1. L12 YAl3 (space group Pm-3m): LDA V/N 18.2 Å^3/atom
2. zinc-blende cuprous chloride: PBEsol bulk modulus B$_{0}$ 62 GPa [experiment: bulk modulus = 39.3 GPa (sphalerite)]
3. AgCo2AlO4 (space group C2/m): PBE density of states within about 0.2 eV of the Fermi energy 0.301 states/eV per atom
4. ordered Hf$_{0.25}$Zr$_{0.75}$O$_{2}$ (space group No. 65), P = 6 GPa: optB88-vdW theoretical energy gap 3.50 eV
5. rhombohedral Bi (space group R-3m), at 1.5 GPa: PBE (remark: doubtful) ρ × λ parallel to the c axis 120.0 10⁻¹⁶ Ω m²
6. Hf2Zr2NbN5 (space group R-3m): rSCAN density of states within about 0.2 eV of the Fermi energy 0.309 states/eV per atom
7. InAlNSb (space group No. 160): PBEsol wavenumber of the lowest-lying optical phonon at the Brillouin zone centre (negative if imaginary) 64.65 cm⁻¹
8. α-quartz silicon dioxide: PBE calculated density 2.488 g cm⁻³, mean nearest-neighbor separation 1.626 angstrom, cell length a 5.021 angstrom, lattice constant c 5.510 angstrom, shortest Si nearest-neighbor distance 1.626 angstrom [experiment: density = 2.65 g/cm³ (β-quartz (low-temperature, trigonal), 298 K), a = 4.912, c = 5.404 Å (diffraction)]